Simulation summary

| Formula | Space group | Functional | Remark | B0 [GPa] | lab value |
|---|---|---|---|---|---|
| ordered Ba0.5Ca0.5Al3.5Ga0.5 | P2 | MACE-MPA-0 (machine-learned potential) | - | 52 | - |
| ScIn2N3 (scandium indium nitride) | Cmc2_1 | PET-OMat-S+D3(BJ) (machine-learned potential) | - | 130 | - |
| In6SbAs2P3 | P31m | WC | - | 58 | - |
| ordered W0.75Mo0.25Si2 | Cmmm | MACE-MPA-0 (machine-learned potential) | - | 294 | - |
| ordered In0.6Ga0.4P0.6As0.4 | R3m | MACE-MPA-0 (machine-learned potential) | - | 65 | - |
| FeNi3B2 (iron nickel boride) | Fmm2 | PET-OMat-S (machine-learned potential) | not the ground state | 245 | - |
| ordered Ta0.5Nb0.5N | P-6 | PET-OMAD-S (machine-learned potential) | - | 279 | - |
| ordered In0.125Ga0.375Al0.5P0.75As0.25 | Cm | PET-OMAD-S (machine-learned potential) | - | 75 | - |
| Mg3ZnS2O2 | Cmmm | BLYP+D3 | - | 81 | - |
| LiAgTa2O6 (lithium silver tantalum oxide) | R32 | PBEsol | - | 165 | - |
| TaWCN | Cm | MACE-MPA-0 (machine-learned potential) | - | 361 | - |
| CsScCl3 (cesium scandium chloride) | Pm-3m | PBE | - | 34 | - |
| intermetallic Pd2Ni5 | C2/m | PET-OMat-S (machine-learned potential) | - | 187 | - |
| TiTaNbC3 (titanium tantalum niobium carbide) | P3m1 | PET-MAD-S 1.6 (machine-learned potential) | - | 237 | - |
| Lu2InAl2As (lutetium indium aluminum arsenide) | Amm2 | PBE | - | 72 | - |
| ordered AlAs0.75P0.25 | P-43m | revPBE+D3(BJ) | - | 80 | - |
| ordered Cd0.5Zn0.5O | P3m1 | LDA | - | 128 | - |
| ZrTiSi2 | Pmc21 | SevenNet-l3i5 (machine-learned potential) | - | 143 | - |
| intermetallic Pt2NiPd2 | Cm | EAM (force field) | - | 253 | - |
| La6YLuO12 (lanthanum yttrium lutetium oxide) | R-3 | MACE-MPA-0 (machine-learned potential) | - | 110 | - |
| BiSb3Se4Te2 | Pm | PET-MAD-S 1.6+D3(BJ) (machine-learned potential) | - | 34 | - |
| ordered Al0.75In0.25P0.5Sb0.5 | Fmm2 | PET-MAD-S 1.6 (machine-learned potential) | - | 61 | - |
| Cd2HgSSe2 | Imm2 | PET-OMAD-S (machine-learned potential) | - | 54 | - |
| Ge2SiP3 | Cm | SevenNet-l3i5+D3(BJ) (machine-learned potential) | - | 27 | - |
| Os2CrFeSb6As2 | Cm | PET-OMat-S (machine-learned potential) | - | 108 | - |
| Na2HF | P4/mmm | rev-vdW-DF2 | - | 36 | - |
| YTaO4 (yttrium tantalum oxide) | P2_1 | SevenNet-0 (machine-learned potential) | - | 158 | - |
| RuPd2NiGe2 (ruthenium palladium nickel germanide) | P-4m2 | MACE-MPA-0 (machine-learned potential) | - | 148 | - |
| Sc3Al2GaN6 (scandium aluminum gallium nitride) | C2/m | PBEsol | - | 219 | - |
| B1 PbTe | - | PBEsol | - | 46 | bulk modulus 45.6 GPa (rock salt, 0 K, ultrasonic wave velocity in single crystal) |
| Pd6SiGe2 | P-6 | PET-OMat-S (machine-learned potential) | - | 144 | - |
| B2AsN | P-4m2 | PET-OMAD-S+D3(BJ) (machine-learned potential) | - | 198 | - |